DFT results

Formula, Space group, System, experimental value, Theory, Remark, Theoretical energy gap [eV]
zinc-blende AlP, -, "(111) biaxial strain, ε = +2%", "unstrained AlP (sphalerite, F-43m): band gap 2.5 eV (298 K)", HSE06@PBE, -, 2.18
TiS2, P63/mmc, "-1.5% uniaxial strain along [0001], other dimensions held", "TiS2 (P-3m1): band gap 0.3 eV (give or take 0.1, an indirect gap, at an unstated temperature, by angle-resolved photoemission, on a nearly stoichiometric sample)", GFN1-xTB (tight binding), doubtful: it relaxed to a cell whose proportions differ from the given one's by over 8%, 0.00
B2 Ca2 Hg1 O6, #166, -, -, PBE, -, 1.00
Al3 In3 N5 P1, #156, "(0001) in-plane biaxial strain of +1.5%, no out-of-plane cell relaxation", -, PBEsol, -, 0.00